Computed values

## Y2ScPt6Pd3 [C2/m], -0.75% (010) biaxial strain
SOGGA11 results
volume: 16.7 Å³ per atom

## ordered Mg0.25Cd0.75S0.5Te0.5 [Cm]
PBEsol results
elastic Debye temperature: 192.6 K

## Ti5W3 [P4/mmm]
PET-OMAD-S (machine-learned potential) results
energy of formation: 0.05 eV per atom

## CaMg2N2 (calcium magnesium nitride) [P-3m1], uniaxial strain ∥ [0001]: -2.25%, transverse dimensions constant
HSE06 results
computed band gap: 3.43 eV
lab value: unstrained CaMg2N2 (P-3m1): band gap 3.25 eV (powder, optical reflectance)

## Zr4ZnInN2 [P-6m2]
r2SCAN results
density: 7.052 g/cm³
mean distance to the nearest neighbour: 2.456 Å
lattice constant a: 3.295 Å
lattice constant c: 14.35 Å
mean distance from the Zr site to its 3 nearest neighbours: 2.269 Å

## Sc2PtAg [P4/mmm]
PBEsol results
mean Fermi velocity: 5.025 10⁵ m/s
Drude plasma energy (mean over directions): 5.839 eV
Drude plasma energy (in the basal plane): 5.921 eV
Drude plasma energy (along c): 5.670 eV
resistivity times mean free path, ρλ (mean over directions): 8.436 10⁻¹⁶ Ω m²
resistivity times mean free path, ρλ (in the basal plane): 8.226 10⁻¹⁶ Ω m²

## Nb2CuSn [P4/mmm]
LDA results
energy of formation: -0.10 eV per atom

## ordered Cd2Si0.5Ge0.5O4 [F-43m]
HSE06 results
computed smallest direct gap: 2.586 eV

## NaCdPO4 [I-4]
PBEsol results
static permittivity: 6.0

## In2Ga3As4P [Cm]
r2SCAN results
density: 5.244 g/cm³
mean distance to the nearest neighbour: 2.464 Å
lattice constant a: 21.30 Å
lattice constant b: 4.087 Å
lattice constant c: 5.816 Å
β of the conventional cell: 105.7 °

## KMg2BO3Br2 [R32]
PBEsol results
mean electron mass: 0.44 electron masses

## ordered GaTe0.25Se0.25S0.5 [Cm], +2% (100) biaxial strain
LDA results
energy relative to the unstrained cell: 6.279 meV/atom
mean in-plane stress, positive in tension: 2.110 GPa